DFT results

DFT-PBEsol predicts that Ba2Y2Ge2O (I4/mmm, #139) has an E_f of -1.5 eV/atom.
optB88-vdW predicts that MoNi3 (P63/mmc) has a cell volume per atom of 12 A^3/atom. In the lab, MoNi3 (Pmmn) shows a volume of 11.90 Å³/atom (diffraction).
MACE-MPA-0 (machine-learned potential) predicts that yttrium iridium iron boride (YIrFeB2) (I-4m2, #119) has an E_f of -0.6 eV/atom.
mBEEF predicts that potassium vanadium bromide (K2VBr6) (Fm-3m, #225) (opposite spins on successive (111) layers) has a D(E) averaged from about 0.4 eV below to about 0.4 eV above EF of 0.371 states/eV per atom and a maximum site-projected spin moment of 1.284 μB.
hybrid DFT (HSE06) predicts that Co2FeGa (Fm-3m) has a compression modulus of 99 GPa.
DFT-PBEsol predicts that lanthanum zinc silicide (LaZnSi) (P-6m2, #187) has an E_f of -0.7 eV/atom.
DFT-PBEsol predicts that MnPd3Ag4 intermetallic (Immm, #71) has a magnetization M of 0.6 μB/atom.
DFT (r2SCAN) predicts that CrSn2 intermetallic (P6222, #180) (+0.75% biaxial strain parallel to (0001)) has a D(E) averaged from about 0.2 eV below to about 0.2 eV above EF of 0.583 states/eV per atom, a spin polarisation near the Fermi level of -2.06 % and a maximum site-projected spin moment of 3.930 μB.